Calculated properties

At the r²SCAN level, tetragonal Gd2 Zn1 [I4/mmm, No. 139] shows a density of 7.89 g/cm3, an energy relative to the most stable decomposition products of -3 meV per atom, an atomization energy per atom of 3.42 eV atom⁻¹ and a DOS(EF) of 0.77 per eV per atom.
According to r²SCAN+U, interstitial Zn in HoY3Fe4Ge8O28 [P1] (remark: with the framework broken) has a Zn–host binding energy for a single guest atom of -0.53 eV.
At the r²SCAN level, the (10-10) surface plane of trigonal Pd1 Tc2 Ti3 [P-3m1, No. 164] shows a surface energy of 2.71 J m-2.
At the r²SCAN+rVV10 level, monoclinic Fe1 Nb1 Se3 [P21/m, No. 11] shows a mean atomic volume of 21.9 Å³ per atom.
According to r²SCAN+rVV10, wurtz-stannite Li2CdGeO4 has a calculated VBM–CBM gap of 3.02 eV.
According to r²SCAN, tetragonal Fe4 Ni15 Sn1 [P4/mmm, No. 123] has a ΔHf of -0.12 eV atom⁻¹.
At the HSE level, cubic Ge1 O8 Sn6 [F-43m, No. 216] shows a HSE06 Fermi surface complexity factor for electrons of 3.9, an effective mass m* of electrons along the axis of smallest mass from the HSE06 hybrid functional of 0.49 m₀, an effective mass m* of electrons along the axis of largest mass from the HSE06 hybrid functional of 0.49 m₀, a HSE06 minimum direct CB1–CB2 splitting near the CBM of 1.17 eV, an assured Fermi surface complexity factor for electrons from HSE06 of 3.9 and an assured electron DOS mass mde calculated with the HSE06 hybrid functional of 1.21 m₀.
At the r²SCAN level, triclinic In9 N1 Sb8 [P1, No. 1] shows a density of 5.78 g/cm3, an energy relative to the most stable decomposition products of 85 meV per atom, an atomization energy per atom of 2.74 eV atom⁻¹ and a DOS(EF) of 0.01 per eV per atom.
At the r²SCAN+rVV10 level, Ba2(O2)F2 [C2/m] shows a modulus of rigidity of 31 GPa and a modulus of elasticity of 81 GPa.
According to HSEsol, elpasolite Cs2AgScBr6 has a total magnetic moment per atom of 0.00 μB per atom.
According to a search for surface states (r²SCAN), tetragonal Al1 Cu2 Ga1 S4 [I-4, No. 82] (remark: may differ on a face or cut of like energy) has a calculated extent of unoccupied surface states into the band gap of 0.00 eV, a calculated in-gap extent of occupied surface states above the bulk VBM of 0.00 eV and a calculated portion of the bandgap spanned by surface states of 0.00 eV.
According to r²SCAN, NaCl-type YSe has a bulk elastic modulus of 85 GPa. Measurements on YSe (Fm-3m) find a bulk modulus of 82 GPa (powder, high-pressure energy-dispersive XRD).